Calculated properties

1. 1T-PtS2 (space group P-3m1): GFN1-xTB (tight binding) (remark: doubtful: it relaxed to a cell whose proportions differ from the given one's by over 8%; without LO-TO splitting) highest Γ-point phonon frequency 262 cm-1; vs measured: PtS2 (P-3m1): highest zone-centre phonon 343 cm⁻¹ (film, Raman)
2. hexagonal Ag2 Nb1 (space group P6/mmm, #191), at p = 12 GPa: DFT-HSE06 (remark: without LO-TO splitting) highest Γ-point phonon frequency 221 cm-1